Compound; Symmetry; Case; Method; Remark; Result; experiment
Ta2Pt3S2Se8; C2/m; -; r²SCAN+D3(BJ); -; mean bond length at the Ta site for 6-fold coordination 2.607 Å; -
CdZn2Te3; Imm2; -; GGA-PBEsol; without LO-TO splitting; highest optical phonon frequency at Γ 182 cm⁻¹; -
Ta3Au2; I4/mmm; (001)-oriented surface, 7.6 Å thick; r²SCAN; -; work function φ 4.82 eV; -
RbKBrI; P4/mmm; S at the I position, substitution level 1/8; GGA-PBEsol; -; "calculated widest DOS gap near the Fermi level E_F 3.311 eV; calculated HOMO-LUMO gap 0.280 eV"; -
ferroelectric LiTaO3; R3c; Sc substituting for Li, 1 in 8; DFT-LDA; -; "M_tot per cell 0.002 μB; highest spin moment of any atom 0.000 μB"; -
YCuMnTe3; Cmcm; Ga at the Mn position, substitution level 1/6; r²SCAN+rVV10; -; "lattice parameter a 4.111 Å; b-axis length 14.56 Å; lattice parameter c 11.27 Å; average distance from the impurity site to the 9 nearest atoms 3.411 Å; volume change per atom -0.435 %"; -
NaCdAs; Pnma; (001)-oriented surface, 8.0 Å thick; MVS; -; conduction band minimum below the vacuum level 2.35 eV; -
MgGa2Al2; I4/mmm; (100)-oriented surface, 8.2 Å thick; rMS-RPBEl; doubtful: it includes the strain energy of another functional's geometry; E_surf 0.79 J/m2; -
ZrCu2Zn; Fm-3m; (110) surface, 6.5 Å film; r²SCAN; -; calculated bandgap energy 0.00 eV; -
TaW3SSe7; Cm; -; HSE; doubtful: the cell's symmetry or starting geometry may have kept it from a lower structure; DOS near E_F (about ±0.4 eV) 0.189 states/eV per atom; -
Nb2CrFe3; R-3m; -; PBEsol+SOC; -; DOS near E_F (about ±0.4 eV) 1.343 states/eV per atom; -
Mn2FeGa; Fm-3m; neutral Mn vacancy, supercell of 32 atoms; mBEEF; -; "DOS near E_F (about ±0.4 eV) 0.706 states/eV per atom; electron spin polarization in an energy window around E_F 10.85 %; M_tot per cell 60.89 μB; highest spin moment of any atom 3.425 μB"; -
CoNi3Si4; Pmc21; (110) surface, 8.5 Å film; r²SCAN; -; DOS near E_F (about ±0.2 eV) 0.399 states/eV per atom; -
K2PdS2; Cmc21; -; r²SCAN; -; "calculated widest DOS gap near the Fermi level E_F 1.365 eV; calculated HOMO-LUMO gap 1.365 eV"; -
NiAgSe3; -; (010) surface slab, thickness ≈ 12 Å, indices referred to the ordered cell, S substituted for the outermost Se; HSE; doubtful; work function φ 5.78 eV; -
BeCd2ZnS4; R3m; (11-20) surface, 5.8 Å film; HSE; -; ionization potential (IP) 6.64 eV; -
Heusler MnRu2Sn; -; -; SevenNet-0 (machine-learned potential); not the ground state; ΔH_f -0.15 eV/atom; -
MgGaAlSe2Te2; C2; -; DFT-LDA; -; ΔH_f -0.67 eV/atom; -
SrRuRhP2; I-4m2; (100)-oriented surface, 7.9 Å thick; GGA-PBEsol; -; E_surf 1.55 J/m2; -
AgLaCdF6; P-6; -; HSE; -; calculated bandgap energy 4.36 eV; -
Pt8PdCu2; P-1; neutral B interstitial, 33-atom cell, from the pure elements; PET-OMAD-S (machine-learned potential); -; defect formation enthalpy ΔH_f -0.14 eV; -
La14YAl; P4/mmm; neutral La vacancy (site 4 of 5), supercell of 32 atoms; r²SCAN; -; DOS near E_F (about ±0.4 eV) 1.442 states/eV per atom; -
RbAuTe; P63/mmc; -; GGA-PBEsol; -; cell volume per atom 32.9 Å³ per atom; volume 32.81 Å³/atom (diffraction)
Sr2InGaO5; Ima2; -; GGA-PBEsol; -; electron band mass 0.29 m0; -